Simulation summary

Crystal, Symmetry, Case, Method, Mean atomic volume [Å3/atom], experiment
Ti2PtNiSi2, P21/m, -, MACE-MPA-0 (machine-learned potential), 14, -
cubic titanium (Ti), Fm-3m, -, GGA-PBEsol, 17, Ti (P63/mmc): volume = 17.66 Å³/atom (diffraction)
trigonal Co2NiSi6, P-3m1, uniaxially strained by -1.2% along [0001], MACE-MPA-0 (machine-learned potential), 13, -
tetragonal Cu15Al4, P4/mmm, -, GGA-PBE, 13, -
trigonal Au3AgIn, P3m1, (0001) in-plane biaxial strain of +2%, LDA, 20, -
tetragonal ordered Ga0.75Al0.25As, P-4m2, (001) in-plane biaxial strain of +1%, GGA-PBEsol, 23, -
fluorite-type cobalt disilicide, -, (001) in-plane biaxial strain of +0.8%, r²SCAN, 13, unstrained CoSi2 (Fm-3m): volume = 12.87 Å³/atom (diffraction)
rhombohedral Sc5N4P, R-3m, -, MACE-MPA-0 (machine-learned potential), 13, -
trigonal Te, P3221, -, GGA-PBE, 35, volume = 34.00 Å³/atom (diffraction)
orthorhombic KEuPd5Cu5, Cmm2, (001) in-plane biaxial strain of +0.75%, GGA-PBEsol, 17, -
beta-silver bismuth selenide, -, uniaxially strained by +2.4% along [11-20], GGA-PBEsol, 24, unstrained AgBiSe2 (R-3m): volume = 24.77 Å³/atom (diffraction)
orthorhombic iron monoboride (FeB), Pnma, (010) in-plane biaxial strain of +1%, PET-OMat-S (machine-learned potential), 8, "unstrained FeB (Pnma): volume = 8.23 Å³/atom (300 K, diffraction)"
cubic lutetium monotelluride (LuTe), F-43m, -, PBE+D3(BJ), 37, LuTe (Fm-3m): volume = 26.48 Å³/atom (diffraction)
orthorhombic ordered MoS0.5Te1.5, Imm2, -, r2SCAN+rVV10, 24, -
tetragonal ordered PbHf0.5Zr0.5O3, P4/mmm, -, SevenNet-0 (machine-learned potential), 15, -
orthorhombic Ba2Ca3Co2Sb6, Pbam, -, GGA-PBE, 31, -
cubic indium germanate, -, pressurized to 3 GPa, GGA-PBEsol, 10, "In2Ge2O7 (C2/m) at ambient pressure: volume = 12.73 Å³/atom (300 K, diffraction)"
monoclinic Hf3Zr4N7, C2/m, -, PET-OMat-S (machine-learned potential), 12, -
tetragonal FeNi2, I4/mmm, -, EAM (force field), 11, -
monoclinic YAl3N4, Pm, -, PET-MAD-S 1.6+D3(BJ) (machine-learned potential), 12, -
NbSSe, R3m, +1.6% biaxial strain in the (0001) plane, PBE+D3(BJ), 20, -
MoReS2Te2, Imm2, -1.2% biaxial strain in the (001) plane, r²SCAN, 22, -
hcp nickel, -, -, PET-OMat-S (machine-learned potential), 11, "Ni (Fm-3m): volume = 10.94 Å³/atom (293 K, diffraction)"
Sr6SiGeO2, Imm2, -, GGA-PBE, 26, -